Simulation summary

- MoNb3S7Se (P3m1, No. 156): GFN1-xTB (tight binding) cell volume per atom 16.8 Å3/atom
- ZnMg2Cl6 (C2/m, No. 12), +1% biaxial strain in the (100) plane: DFT (LDA) cell volume per atom 20.8 Å3/atom
- HgCdAsI (R3m, No. 160), +0.75% biaxial strain in the (11-20) plane: DFT (PBEsol) cell volume per atom 33.8 Å3/atom
- GaNaTe2 (I4/mcm, No. 140): PET-OMat-S+D3(BJ) (machine-learned potential) cell volume per atom 27.2 Å3/atom
- 4H-ZnS, started as P63mc: DFT (PBE) cell volume per atom 20.2 Å3/atom; vs expt.: volume = 19.81 Å³/atom (4-layer polytype, diffraction)
- beta-GaS, +1.5% biaxial strain in the (0001) plane: PET-OMAD-S+D3(BJ) (machine-learned potential) cell volume per atom 20.7 Å3/atom; vs expt.: unstrained GaS (P63/mmc): volume = 21.57 Å³/atom (diffraction)
- AgNaSe (P4/nmm, No. 129), -1.5% biaxial strain in the (001) plane: DFT (LDA) cell volume per atom 19.8 Å3/atom
- ordered CuSe0.25Te0.75 (P4mm, No. 99): vdW-DF-cx cell volume per atom 21.3 Å3/atom
- Ga3PAs2 (Cm, No. 8), -1% uniaxial strain along [010]: MACE-MPA-0 (machine-learned potential) cell volume per atom 22.5 Å3/atom
- TaNbN2 (C2/m): PET-OMat-S (machine-learned potential) cell volume per atom 11.0 Å3/atom
- NbTi2HfN4 (P2/m, No. 10), at 4 GPa: DFT (PBEsol) cell volume per atom 10.0 Å3/atom
- Ta4WVC6 (P3m1): DFT (PBE) cell volume per atom 10.7 Å3/atom
- CdHgSSe (Pmm2): Stillinger-Weber (force field) cell volume per atom 26.4 Å3/atom
- LuRbAsI (R3m, No. 160), at 1 GPa: DFT (PBEsol) cell volume per atom 31.8 Å3/atom
- Pb4SSeTe2 (Pm, No. 6): rev-vdW-DF2 cell volume per atom 31.7 Å3/atom
- Sn2FeTm (Immm, No. 71): DFT (PBE) cell volume per atom 21.9 Å3/atom
- IrRuO4 (P-421m, No. 113), -3% biaxial strain in the (110) plane: DFT (PBEsol) cell volume per atom 10.0 Å3/atom
- ordered Cd0.5Zn0.5S (P3m1, No. 156): BLYP cell volume per atom 24.0 Å3/atom
- cubic TlI: PET-MAD-S 1.6 (machine-learned potential) cell volume per atom 38.6 Å3/atom; vs expt.: volume = 36.99 Å³/atom (diffraction)
- MoV3O6 (R3, No. 146), +2.4% biaxial strain in the (0001) plane: DFT (PBEsol) (remark: doubtful: it relaxed to a cell whose proportions differ from the given one's by over 8%) cell volume per atom 9.9 Å3/atom
- ordered FeS0.5Se0.5 (P-6m2, No. 187), at 4 GPa: SevenNet-0 (machine-learned potential) cell volume per atom 12.9 Å3/atom
- CoNa5SO2 (P4/mmm, No. 123), -0.5% biaxial strain in the (001) plane: MACE-MPA-0 (machine-learned potential) cell volume per atom 19.4 Å3/atom; vs expt.: unstrained CoNa5SO2 (P4/mmm): volume = 18.92 Å³/atom (diffraction)
- hexagonal Laves phase Al2Hf, +1.6% biaxial strain in the (0001) plane: DFT (PBEsol) cell volume per atom 17.3 Å3/atom
- monoclinic Na2CO3, +0.75% biaxial strain in the (001) plane: PET-OMat-S+D3(BJ) (machine-learned potential) cell volume per atom 11.5 Å3/atom; vs expt.: unstrained Na2CO3 (C2/m): volume = 11.39 Å³/atom (110 K, diffraction)